When the (101) surface of triclinic AgGa3(NO2)4(NO3)16 (P1, #1) is calculated with r²SCAN+rVV10 (remark: perhaps lowered by a distortion), the E_surf is 0.24 J/m^2.
We ran r²SCAN+U+rVV10 on NiWO4 (P21/c) and found that its K0 is 195 GPa. Experiment gives NiWO4 (monoclinic wolframite, P2/c) a bulk modulus of 137 GPa (powder, high-pressure synchrotron XRD).
We ran DFT (PBEsol) on the (211) surface of cubic perovskite BaMoO3 and found that its E_surf is 1.41 J/m^2.
We ran hybrid DFT (HSE06) on orthorhombic La2AlS (Cmcm, #63) and found that its calculated electronic band gap is 0.00 eV.
We ran r²SCAN+rVV10 on the (011) surface of BaSnS3 (Pnma) (another cut) and found that its E_surf is 0.63 J/m^2.
When hexagonal SrNi3B (P6/mmm, #191) is calculated with DFT (r2SCAN), the calculated electronic band gap is 0.00 eV.
We ran DFT (r2SCAN) on the (001) surface of tetragonal ZrTa2Pd9 (I4/mmm, #139) and found that its E_surf is 1.95 J/m^2.
We ran DFT (r2SCAN) on the (352) surface of vysotskite (palladium monosulfide) (P4_2/m, #84) (remark: may be polar) and found that its E_surf is 0.98 J/m^2.